Computed values

TiVF6 in R-3; r2SCAN+U; formation enthalpy: -3.45 eV/atom
ScCuGe in R3m; DFT-r2SCAN; formation enthalpy: -0.68 eV/atom
Nb4MoOs3 in Im-3m; DFT-PBE; volume: 16.3 Å³/atom
Ba<sub>2</sub>GdCl<sub>7</sub> in P2<sub>1</sub>/c; r2SCAN+rVV10 (remark: the magnetic order is undecided); magnetization M: 0.70 μB per atom
CsCuI<sub>2</sub> in I-42d; DFT-r2SCAN; magnetization M: 0.00 μB per atom
K<sub>6</sub>MnS<sub>4</sub> in P6<sub>3</sub>mc; a test of r2SCAN+rVV10's magnetic order (no splitting calculated); average altermagnetic splitting ⟨ΔE⟩ from HSE06: 0.000 eV
Pb3W2Tc2O13 in Cm; r2SCAN+U; formation enthalpy: -1.83 eV/atom
FeO2 in R-3; r2SCAN+U; volume: 9.5 Å³/atom; vs experiment: FeO2 (P1): volume 14.21 Å³/atom (diffraction)
CsCd4Bi3 in P4/mmm; DFT-r2SCAN; modulus of elasticity in shear: 9 GPa; Young's modulus (Y): 25 GPa
ScIn<sub>9</sub> in C2/m; DFT-r2SCAN; theoretical E<sub>gap</sub>: 0.00 eV
Ba<sub>2</sub>MgBiN in P4/mmm; r2SCAN+rVV10; magnetization M: 0.00 μB per atom
RbCo(SO4)2 in P-1; r2SCAN+U; volume: 14.0 Å³/atom
NiTc<sub>2</sub>O<sub>8</sub> in P-3; DFT-r2SCAN; volumetric mass density: 3.75 g/cm3; decomposition energy (negative if stable): -110 meV/atom; energy of cohesion: 5.08 eV/atom
Rb2SnI4 in Cmce; r2SCAN+rVV10; volumetric mass density: 3.99 g/cm3; decomposition energy (negative if stable): 45 meV/atom; energy of cohesion: 2.74 eV/atom
NiFe<sub>2</sub>OF<sub>6</sub> in Cc; r2SCAN+U; volumetric mass density: 4.35 g/cm3; decomposition energy (negative if stable): 119 meV/atom
V<sub>5</sub>Ga<sub>3</sub> in I4/mcm; DFT-PBE; volume: 14.0 Å³/atom